First-principles data

Crystal; Space group; Theory; Modulus of rigidity [GPa]; E [GPa]; Negative ratio of transverse to axial strain; D_calc [g/cm³]; Bulk modulus B [GPa]; Ranganathan–Ostoja-Starzewski anisotropy index; measured
Zn3MnSe4; I-42m, no. 121; r2SCAN meta-GGA; 24.9; 66.0; 0.32; 5.04; 61.8; 0.78; -
Hf4FeNiP2; Pm, no. 6; r2SCAN meta-GGA; 97.2; 244; 0.25; 11.4; 165; 0.35; -
AlV3O6; C2, no. 5; r2SCAN+U; 74.2; 192; 0.29; 4.31; 155; 0.03; -
BiI3; P-31m; r2SCAN+rVV10; 6.4; 16.2; 0.27; 5.69; 11.3; 1.2; "BiI3 (R-3): density = 5.64 g/cm³ (293 K); BiI3 (trigonal layered R-3): bulk modulus = 14 GPa (synchrotron XRD in diamond anvil cell)"